In3AlAs3P in No. 25 was studied in DFT-HSE06, where its volume equals 26.2 A^3/atom.
Within r2SCAN+SOC, V3Zn in No. 123 (on the lattice of V3Al) is found to have a density of electronic states g(E) within roughly 0.2 eV on either side of the Fermi level of 0.895 states/eV per atom and a mean Fermi speed of 2.713 10⁵ m/s.
Within DFT-PBEsol, YMnIrGe2 in No. 22 is found to have a volume of 16.8 A^3/atom.
Within DFT-r2SCAN, Nb3Rh in No. 223 (-0.75% biaxial strain in the (001) plane) is found to have a volume of 16.9 A^3/atom. When unstrained Nb3Rh (Pm-3n) is measured, the volume is 16.73 Å³/atom (diffraction).
Within HSE06+D3, IBrCl2 in P-1 (at 4 GPa) is found to have a calculated Eg of 2.33 eV.
In3AlSbAs3 in No. 25 was studied in DFT-PBEsol, where its volume equals 28.3 A^3/atom.
Rb4MgP2 in No. 166 (on the lattice of Rb4CdP2) was studied in SevenNet-0 (machine-learned potential) (remark: without LO-TO splitting), where its highest-frequency Γ mode without LO–TO splitting equals 426 cm^-1.
Within PET-OMat-S (machine-learned potential), V3Fe in No. 223 (-2.25% biaxial strain in the (001) plane) is found to have a strain energy per atom of 18.50 meV per atom and an average in-plane normal stress (+ tensile, − compressive) of -10.87 GPa.
Within HSE03, MnAu5 in No. 65 is found to have a net magnetization of 0.78 μ_B/atom.
TiTa2Si2 in P4/mbm was studied in DFT-HSE06, where its density of electronic states g(E) within roughly 0.2 eV on either side of the Fermi level equals 0.194 states/eV per atom.
Ti4Cr4C3N in No. 107 was studied in MACE-MPA-0 (machine-learned potential) (remark: without LO-TO splitting), where its highest-frequency Γ mode without LO–TO splitting equals 607 cm^-1.
In3AlNP3 in Cm (+5.4% shear strain between [001] and [010]) was studied in GFN1-xTB (tight binding) (remark: without LO-TO splitting), where its highest-frequency Γ mode without LO–TO splitting equals 393 cm^-1.
La2Zn3Al in No. 8 was studied in PET-OMAD-S (machine-learned potential), where its incompressibility equals 56 GPa.
Pt5Al3 in Cmmm was studied in vdW-DF-cx, where its density of electronic states g(E) within roughly 0.2 eV on either side of the Fermi level equals 0.311 states/eV per atom.
Within DFT-HSE06, Cu2CdSnSeTe3 in No. 8 (+3% uniaxial strain along [010], other dimensions held) is found to have a calculated Eg of 0.56 eV.
Be2Si2P3Sb in C2 was studied in DFT (LDA), where its volume equals 17.8 A^3/atom.
Within MACE-MPA-0 (machine-learned potential), YZr2Ni2 in No. 139 (remark: doubtful: it relaxed to a cell whose proportions differ from the given one's by over 8%) is found to have a volume of 20.3 A^3/atom.
BaAgGaGe2 in I-4m2 was studied in HSEsol, where its density of electronic states g(E) within roughly 0.2 eV on either side of the Fermi level equals 0.244 states/eV per atom.
Li2BaTiO4 in No. 121 was studied in DFT-PBEsol, where its calculated Eg equals 4.50 eV.
Within LAK, TiCoAuGa in No. 119 (at 4 GPa) is found to have a calculated Eg of 0.00 eV.
Ti2ZnN MAX phase was studied in HISS, where its calculated Eg equals 0.00 eV.
Ta2Mn in P21/m was studied in DFT-PBEsol, where its lowest optical phonon frequency at Γ (imaginary shown as negative) equals 75.74 cm^-1.
Mg2Cd3ZnTe6 in No. 21 was studied in MGGAC, where its mh* (harmonic average over directions) equals 0.386 m_e.
Within DFT-HSE06, AlBP2 in No. 156 is found to have a calculated min. direct gap of 2.119 eV.